At the r²SCAN level, NaLi2AcP2 (P-3m1) (-0.8% uniaxial strain along [0001]) (remark: doubtful: the cell may not be fully relaxed) shows a calculated bandgap of 1.24 eV.
According to HSE03, Co2CrGaO6 (R3) (biaxially strained by +0.8% in the (0001) plane) has an onset energy of strong light absorption (abs. coeff. 10/μm) of 2.704 eV, a reflectance at 589 nm of 31.90 %, a real refractive index (589 nm) of 3.596, an optical extinction coefficient at a wavelength of 589 nm of 0.000, a real refractive index (193 nm) of 2.382 and an optical extinction coefficient at a wavelength of 193 nm of 1.333.
At the SevenNet-l3i5 (machine-learned potential) level, Cu7Ru3 (Cm) shows a lowest zone-center optical phonon frequency (negative if imaginary) of 70.65 cm^-1.
At the MACE-MPA-0 (machine-learned potential) level, ThCr2Si2-type BaCu2S2 (under +1.8% shear between [001] and [100]) shows a lowest zone-center optical phonon frequency (negative if imaginary) of 55.57 cm^-1.
At the GGA-PBEsol level, Co4Ru3Al (Cm) shows a mean distance d_avg of the 12 nearest atoms from the Ru site of 2.622 Å.
At the HSE level, ordered NaSe0.5S0.5 (P6_3mc) (biaxially strained by -0.8% in the (10-10) plane) shows an average volume per atom of 23.6 A^3/atom.
At the LDA level, CaNiO2 (P4/mmm) (at 8 GPa) (remark: doubtful) shows a net magnetization of 0.11 μ_B/atom.
Experiment gives BiOF (P4/nmm) a volume of 14.57 Å³/atom (diffraction). At the HISS level, BiOF (R-3m) shows an average volume per atom of 15.4 A^3/atom.
Experiment gives GaNi2Sc (Fm-3m) a volume of 13.67 Å³/atom (diffraction). According to MACE-MPA-0 (machine-learned potential), GaNi2Sc (Cmcm) has an average volume per atom of 14.6 A^3/atom.
According to rVV10, C10H10F6ClN2P (C2/m) (under +4.5% shear between [100] and [010]) has a total energy per atom referenced to zero strain of 0.093 meV per atom and a shear component of the stress tensor of 0.056 GPa.
According to HSE, NbRu5CoAl5 (I-4m2) has a DOS within ~0.4 eV of EF of 0.331 states/eV per atom.
At the HSE level, Ag2HfO6S (Fm-3m) (pressure: 2.5 GPa) shows a unit-cell parameter a of 7.429 Å, a D_calc of 8.461 g/cc, an average nearest-neighbor distance of 1.891 Å, a d_min(Hf–first shell) of 2.060 Å, a longest Hf–neighbour distance in the first coordination sphere of 2.060 Å and a relative change in volume ΔV/V0 of -1.081 %.
According to rVV10, AgH4C2N3Te2 (P21/c) has a Te-site bond distance averaged over the first neighbor shell of 2.105 Å.
According to r2SCAN0, monosilane (I-43m) has a calculated bandgap of 9.27 eV.
According to PBEsol+SOC, ordered Mg0.25Cd0.25Zn0.5O (Cmmm) has an electron band mass of 0.18 mₑ.
At the GGA-PBEsol level, TiPt2Al4 (R-3m) (-1.5% biaxial strain in the (11-20) plane) shows a calculated bandgap of 0.00 eV.